Calculated properties

## BaAu4SnSb2 in P4/mmm
r2SCAN+rVV10 results
average volume per atom: 25.0 A^3/atom

## Zr2VNi4As4 in Pm, #6
r2SCAN meta-GGA results
average volume per atom: 15.3 A^3/atom

## ZrPt7Ge2 in I4/mmm, #139
r2SCAN meta-GGA results
average volume per atom: 16.4 A^3/atom

## CoAu3(NH3)6(CN)6·2H2O in P-1, #2
r2SCAN+rVV10 results
average volume per atom: 10.0 A^3/atom

## TaAl2 in Pnma, #62
r2SCAN meta-GGA results
average volume per atom: 16.0 A^3/atom

## C10H12I2N2 in P-1, #2
r2SCAN+rVV10 results
average volume per atom: 11.5 A^3/atom

## Fe5Pt3 in Cmmm, #65
r2SCAN meta-GGA results
average volume per atom: 13.6 A^3/atom

## Ti4GaAl in C2/m
r2SCAN meta-GGA results
average volume per atom: 16.3 A^3/atom

## UNiGe in Pnma
r2SCAN meta-GGA results
average volume per atom: 17.9 A^3/atom

## YSc6Zr2 in P-6m2, #187
r2SCAN meta-GGA results
average volume per atom: 25.6 A^3/atom

## Sr2AuGa4Ge3 in P-4m2, #115
r2SCAN meta-GGA results
average volume per atom: 21.6 A^3/atom

## Ba6AuSn2 in P2_1/c, #14
r2SCAN meta-GGA results
average volume per atom: 47.5 A^3/atom

## CoMnSe4 in P2/m
r2SCAN+rVV10 results
average volume per atom: 19.2 A^3/atom

## C5H4ClGeNOS in P21/c
r2SCAN+rVV10 results
average volume per atom: 13.2 A^3/atom
observed: volume 13.65 Å³/atom (100 K, diffraction)

## BaFeMo2O8 in C2/m, #12
r2SCAN+U results
average volume per atom: 17.1 A^3/atom

## K2NiBr5 in P4/mmm, #123
r2SCAN+U+rVV10 results
average volume per atom: 30.9 A^3/atom

## LuCrO4Cl in C2/m
r2SCAN meta-GGA results
average volume per atom: 15.3 A^3/atom

## K2NiPuO6 in I4/mmm, #139
r2SCAN+U results
average volume per atom: 12.9 A^3/atom

## Hf4RhGa in I422
r2SCAN meta-GGA results
average volume per atom: 19.2 A^3/atom

## Mg3NpO6 in R-3, #148
r2SCAN+U results
average volume per atom: 11.9 A^3/atom

## Mg3Zr in Pm-3m, #221
r2SCAN meta-GGA results
average volume per atom: 22.1 A^3/atom

## HfRuIr6 in P4/mmm, #123
r2SCAN meta-GGA results
average volume per atom: 14.7 A^3/atom

## Li8Ce7Ge10 in Cmmm, #65
r2SCAN meta-GGA results
average volume per atom: 20.7 A^3/atom
observed: volume 20.79 Å³/atom (200 K, diffraction)

## Na2ZnSnO4 in P2/m, #10
r2SCAN meta-GGA results
average volume per atom: 11.4 A^3/atom

## moctezumite (PbUTe2O8)
r2SCAN+rVV10 results
average volume per atom: 15.4 A^3/atom
observed: volume 15.80 Å³/atom (diffraction)

## CoIr5Al4 in P4/mmm, #123
r2SCAN meta-GGA results
average volume per atom: 13.3 A^3/atom

## C10H15N5O4 in P21
r2SCAN+rVV10 results
average volume per atom: 8.2 A^3/atom

## Y6Cu11O24 in P-1, #2
r2SCAN meta-GGA results
average volume per atom: 11.1 A^3/atom

## Ba3Zn2Al4 in C2/m, #12
r2SCAN meta-GGA results
average volume per atom: 29.1 A^3/atom

## RbBeBr3 in C2/m, #12
r2SCAN+rVV10 results
average volume per atom: 29.5 A^3/atom

## NaSrCeBr6 in P-31c
r2SCAN+U results
average volume per atom: 35.5 A^3/atom

## Tl2PbCeSe4 in P2/m, #10
r2SCAN+rVV10 results
average volume per atom: 30.1 A^3/atom